Simulation summary

Q: What does PET-OMat-S (machine-learned potential) give for Ru4GeSi3 (R3, no. 146)?
A: The lowest zone-centre optic mode frequency (negative when imaginary) is 136.2 cm⁻¹.

Task: estimate the DFT-PBE result for Zn4TeSe3 (P-43m, no. 215) (at 2 GPa).
Answer: electron effective mass m* 0.09 m_e

Q: What does MACE-MPA-0 (machine-learned potential) give for YScGa4N6 (Cm, no. 8)?
A: The volume is 12.9 Å³ per atom.

Q: What does PET-OMat-S (machine-learned potential) give for Ti2PdNiSi4 (Pm, no. 6) (+1.2% uniaxial strain along [001])?
A: The E_strain is 0.577 meV atom⁻¹ and the uniaxial stress (tension positive) is 1.023 GPa.

Task: estimate the DFT-HSE06 result for LaAlH6 (R-3m) (-0.5% biaxial strain in the (0001) plane).
Answer: calculated direct band gap 4.137 eV

Task: estimate the DFT-PBEsol result for ZrTiO4 (I-4m2, no. 119) (-3% biaxial strain in the (001) plane, other dimensions held).
Answer: lowest zone-centre optic mode frequency (negative when imaginary) -47.43 cm⁻¹

Q: What does MACE-MPA-0 (machine-learned potential) give for ThAu (Cmcm, no. 63)?
A: The formation energy from the elements is -0.61 eV per atom.

Q: What does DFT-PBEsol give for YInN2 (R-3m, no. 166)?
A: The m_h* (harmonic average over directions) is 0.614 m_e, the shear modulus (VRH average) is 86.10 GPa, the E_VRH is 221.4 GPa, the C11 is 327.7 GPa and the C12 is 110.2 GPa.

Task: estimate the rSCAN result for Ti2Se3Te (P-3m1, no. 164).
Answer: calculated band gap E_g 0.00 eV

Q: What does PET-MAD-S 1.6 (machine-learned potential) give for AuNiPdSn (P3m1, no. 156) (+2.4% biaxial strain in the (11-20) plane, other dimensions held)?
A: The E_strain is 15.37 meV atom⁻¹ and the mean biaxial stress (tension positive) is 5.263 GPa.

Task: estimate the DFT-PBE result for Hf4Ti2C3N3 (Pm, no. 6) (+4.5% shear strain between [001] and [010]).
Answer: avg. NN distance r_NN 2.189 angstrom, shortest C nearest-neighbour distance 2.123 angstrom and maximum first-shell C–neighbour separation r_max 2.328 angstrom

Task: estimate the MACE-MPA-0 (machine-learned potential) result for L12 Pd3Fe (Pm-3m).
Answer: volume 14.8 Å³ per atom

Q: What does PW91 give for Mn3S4 (Fd-3m, no. 227)?
A: The calculated band gap E_g is 0.00 eV.

Task: estimate the r²SCAN+rVV10 result for ZnPtF6 (R-3) (on the lattice of NiPtF6).
Answer: calculated band gap E_g 2.59 eV

Task: estimate the DFT-r2SCAN result for Be2Sc (Fd-3m, no. 227) (at 9 GPa).
Answer: volume 11.8 Å³ per atom

Task: estimate the HSE06@PBE result for a nanosheet of SnCdSe2.
Answer: calculated band gap E_g 2.09 eV

Q: What does DFT-PBEsol give for LaAuSn (P63mc, no. 186)?
A: The calculated band gap E_g is 0.00 eV.

Task: estimate the CHGNet 0.3.0 (machine-learned potential) result for VWO5 (Pmn21, no. 31).
Answer: lowest zone-centre optic mode frequency (negative when imaginary) 23.41 cm⁻¹

Q: What does DFT (LDA) give for KTaO3 (Pm-3m, no. 221)?
A: The calculated direct band gap is 2.741 eV.
When it is measured, the smallest direct gap is 4.35 eV (single crystal, spectroscopic ellipsometry).

Q: What does optB88-vdW give for AsTaF8 (Cmmm, no. 65) (at 1.5 GPa) (remark: doubtful)?
A: The m_h* (harmonic average over directions) is 2.360 m_e.

Task: estimate the HSE06@PBE result for beta-Ge3N4 (P63/m) (started as P63).
Answer: calculated direct band gap 3.601 eV

Task: estimate the BLYP result for NiCu (Pm-3m, no. 221) (remark: doubtful).
Answer: density of states within about 0.2 eV of the Fermi energy 1.183 states/eV per atom and spin polarisation in the vicinity of the Fermi level -49.61 %

Task: estimate the DFT-r2SCAN result for Nb2CoNi (Pmmm, no. 47).
Answer: density of states within about 0.2 eV of the Fermi energy 1.009 states/eV per atom and mean Fermi velocity ⟨v_F⟩ 3.817 10⁵ m/s

Task: estimate the PBE+D3(BJ) result for Al2PCl2Br (P2/m, no. 10).
Answer: K_0 14 GPa